DFT results

1. Cd2Ge2As3P [#5]: r2SCAN+rVV10 lattice thermal conductivity along the a axis at 300 K from the Boltzmann transport equation with r2SCAN 6.86 W m⁻¹ K⁻¹, κph(300 K) parallel to b from the Peierls–Boltzmann equation at the r²SCAN level 7.31 W m⁻¹ K⁻¹, r2SCAN BTE lattice thermal conductivity along c at 300 K 7.29 W m⁻¹ K⁻¹, κ-weighted median phonon MFP (r2SCAN, BTE, 300 K) 219.8 nm, r2SCAN-BTE orientationally averaged lattice thermal conductivity at 300 K in the isotopically pure limit 7.26 W m⁻¹ K⁻¹, proportion of heat-carrying phonon scattering due to four-phonon interactions in an r2SCAN BTE calculation at 300 K 13.0 %
2. Sr3CaO4 [#65]: r2SCAN+rVV10 lattice thermal conductivity along the a axis at 300 K from the Boltzmann transport equation with r2SCAN 8.23 W m⁻¹ K⁻¹, κph(300 K) parallel to b from the Peierls–Boltzmann equation at the r²SCAN level 7.38 W m⁻¹ K⁻¹, r2SCAN BTE lattice thermal conductivity along c at 300 K 8.58 W m⁻¹ K⁻¹, κ-weighted median phonon MFP (r2SCAN, BTE, 300 K) 70.9 nm, r2SCAN-BTE orientationally averaged lattice thermal conductivity at 300 K in the isotopically pure limit 8.09 W m⁻¹ K⁻¹, proportion of heat-carrying phonon scattering due to four-phonon interactions in an r2SCAN BTE calculation at 300 K 8.5 %
3. ZnGaON [#26]: r2SCAN meta-GGA lattice thermal conductivity along the a axis at 300 K from the Boltzmann transport equation with r2SCAN 43.23 W m⁻¹ K⁻¹, κph(300 K) parallel to b from the Peierls–Boltzmann equation at the r²SCAN level 32.28 W m⁻¹ K⁻¹, r2SCAN BTE lattice thermal conductivity along c at 300 K 39.21 W m⁻¹ K⁻¹, κ-weighted median phonon MFP (r2SCAN, BTE, 300 K) 218.8 nm, r2SCAN-BTE orientationally averaged lattice thermal conductivity at 300 K in the isotopically pure limit 39.95 W m⁻¹ K⁻¹, proportion of heat-carrying phonon scattering due to four-phonon interactions in an r2SCAN BTE calculation at 300 K 6.9 %
4. tetragonal zircon BiVO4: r2SCAN meta-GGA lattice thermal conductivity along the a axis at 300 K from the Boltzmann transport equation with r2SCAN 1.57 W m⁻¹ K⁻¹, κph(300 K) parallel to b from the Peierls–Boltzmann equation at the r²SCAN level 1.57 W m⁻¹ K⁻¹, r2SCAN BTE lattice thermal conductivity along c at 300 K 2.53 W m⁻¹ K⁻¹, κ-weighted median phonon MFP (r2SCAN, BTE, 300 K) 4.0 nm, r2SCAN-BTE orientationally averaged lattice thermal conductivity at 300 K in the isotopically pure limit 1.89 W m⁻¹ K⁻¹, proportion of heat-carrying phonon scattering due to four-phonon interactions in an r2SCAN BTE calculation at 300 K 17.9 %; vs measured: BiVO4 (C2/c): thermal conductivity 1.74 W/(m K) (polycrystal, 96% dense, 295 K, laser flash diffusivity with DSC heat capacity)
5. MgHgTe2 [#160]: r2SCAN meta-GGA lattice thermal conductivity along the a axis at 300 K from the Boltzmann transport equation with r2SCAN 2.04 W m⁻¹ K⁻¹, κph(300 K) parallel to b from the Peierls–Boltzmann equation at the r²SCAN level 2.04 W m⁻¹ K⁻¹, r2SCAN BTE lattice thermal conductivity along c at 300 K 1.33 W m⁻¹ K⁻¹, κ-weighted median phonon MFP (r2SCAN, BTE, 300 K) 23.3 nm, r2SCAN-BTE orientationally averaged lattice thermal conductivity at 300 K in the isotopically pure limit 1.82 W m⁻¹ K⁻¹, proportion of heat-carrying phonon scattering due to four-phonon interactions in an r2SCAN BTE calculation at 300 K 31.0 %
6. monoclinic Sr2ZnWO6: r2SCAN meta-GGA lattice thermal conductivity along the a axis at 300 K from the Boltzmann transport equation with r2SCAN 2.77 W m⁻¹ K⁻¹, κph(300 K) parallel to b from the Peierls–Boltzmann equation at the r²SCAN level 2.63 W m⁻¹ K⁻¹, r2SCAN BTE lattice thermal conductivity along c at 300 K 2.71 W m⁻¹ K⁻¹, κ-weighted median phonon MFP (r2SCAN, BTE, 300 K) 8.8 nm, r2SCAN-BTE orientationally averaged lattice thermal conductivity at 300 K in the isotopically pure limit 2.64 W m⁻¹ K⁻¹, proportion of heat-carrying phonon scattering due to four-phonon interactions in an r2SCAN BTE calculation at 300 K 11.4 %
7. LaS2 [#62]: r2SCAN meta-GGA lattice thermal conductivity along the a axis at 300 K from the Boltzmann transport equation with r2SCAN 3.06 W m⁻¹ K⁻¹, κph(300 K) parallel to b from the Peierls–Boltzmann equation at the r²SCAN level 2.33 W m⁻¹ K⁻¹, r2SCAN BTE lattice thermal conductivity along c at 300 K 3.13 W m⁻¹ K⁻¹, κ-weighted median phonon MFP (r2SCAN, BTE, 300 K) 21.9 nm, r2SCAN-BTE orientationally averaged lattice thermal conductivity at 300 K in the isotopically pure limit 2.85 W m⁻¹ K⁻¹, proportion of heat-carrying phonon scattering due to four-phonon interactions in an r2SCAN BTE calculation at 300 K 4.7 %
8. 2H-WTe2: r2SCAN+D4 lattice thermal conductivity along the a axis at 300 K from the Boltzmann transport equation with r2SCAN 23.93 W m⁻¹ K⁻¹, κph(300 K) parallel to b from the Peierls–Boltzmann equation at the r²SCAN level 23.93 W m⁻¹ K⁻¹, r2SCAN BTE lattice thermal conductivity along c at 300 K 1.50 W m⁻¹ K⁻¹, proportion of heat-carrying phonon scattering due to four-phonon interactions in an r2SCAN BTE calculation at 300 K 4.0 %, κ-weighted median phonon MFP (r2SCAN, BTE, 300 K) 111.1 nm, r2SCAN-BTE orientationally averaged lattice thermal conductivity at 300 K in the isotopically pure limit 16.88 W m⁻¹ K⁻¹